Computed values

Task: estimate the DFT (LDA) result for Ba4IrO6 (R-3c) (remark: doubtful: it includes the strain energy of another functional's geometry).
Answer: ΔEf -2.62 eV per atom

Q: What does PET-OMat-S (machine-learned potential) give for the Fe-Rh-Al compound FeRh3Al2 (P4/mmm, No. 123)?
A: The ΔEf is -0.75 eV per atom.

Q: What does DFT (LDA) give for VS2H (R3m, No. 160) (+3% uniaxial strain along [1-100], other dimensions held)?
A: The computed minimum direct band gap is 1.934 eV.

Q: What does r2SCAN+rVV10 give for C14H24Si2 (C2/m, No. 12) (at 1.5 GPa) (remark: doubtful)?
A: The directional harmonic mean hole mass ⟨1/mh*⟩⁻¹ is 2.199 m₀.

Q: What does DFT-r2SCAN give for AlGa6N3As4 (Imm2, No. 44) (+1.12% shear strain between [010] and [001])?
A: The strain energy is 0.469 meV/atom and the shear stress τ is 0.789 GPa.

Q: What does LAK give for Sr4PbTe5 (I4/mmm)?
A: The computed band gap Eg is 1.84 eV.

Q: What does DFT-HSE06 give for the Sc-Ni-Ga compound ScNi3Ga2 (P6_3/mmc, No. 194)?
A: The ΔEf is -0.60 eV per atom.

Task: estimate the DFT-r2SCAN result for Ti2Co4GaAl (P4/mmm).
Answer: ΔEf -0.48 eV per atom

Task: estimate the DFT-HSE06 result for strontium niobium oxide (SrNb2O6) (P-31m, No. 162).
Answer: computed minimum direct band gap 5.410 eV
Experimentally, SrNb2O6 (P21/c) has a band gap of 4.18 eV (powder, UV-vis diffuse reflectance absorption edge).

Q: What does DFT-PBEsol give for the Sc-Rh-Sn-Al compound ScRhSnAl4 (P4/mmm, No. 123)?
A: The softest optical mode frequency at q = 0 (negative if unstable) is 114.5 cm-1.

Q: What does PET-OMat-S (machine-learned potential) give for AgInSn (F-43m) (on the lattice of CuInSn)?
A: The bulk modulus B0 is 118 GPa.

Q: What does vdW-DF2 give for CdClI (C2/m) (remark: doubtful)?
A: The directional harmonic mean hole mass ⟨1/mh*⟩⁻¹ is 1.019 m₀.